At the HSE06 level, Ca3PbS4 [P4/mmm] (at 8 GPa) shows a calculated direct band gap of 1.448 eV.

Experimentally, CuGaO2 (Pna21) has a band gap of 1.47 eV (powder, diffuse reflectance absorption edge). According to HSE06, CuGaO₂ [I4̄2d] (remark: doubtful) has a calculated direct band gap of 0.408 eV.

At the HSE06+D3(BJ) level, HfSn4S6Se4 [P3m1] shows a calculated direct band gap of 1.743 eV.

At the DD-r2SCANH+SOC level, SrIn₂I₄ [C2/m] (pressurized to 4 GPa) shows a calculated direct band gap of 2.504 eV.

According to evGW0@r2SCAN, MgBe₂ZnS₄ [P4̄2m] (+1% (001) biaxial strain) has a calculated direct band gap of 4.955 eV.

At the ωB97X level, FrYSe₂ [R3̄m] (uniaxially strained by +1.6% along [112̄0]) shows a calculated direct band gap of 7.116 eV.

According to HSE06, NaBeBi [P6₃/mmc] has a calculated direct band gap of 1.289 eV, a directionally averaged hole effective mass (harmonic mean) of 0.191 m_e, a Hill shear modulus of 22.62 GPa, a Hill Young's modulus EH of 55.06 GPa, a C11 of 113.7 GPa and a C12 of 28.74 GPa.

At the evGW0@r2SCAN level, thortveitite-type In₂Si₂O₇ (uniaxially strained by -2.4% along [010]) shows a calculated direct band gap of 5.758 eV.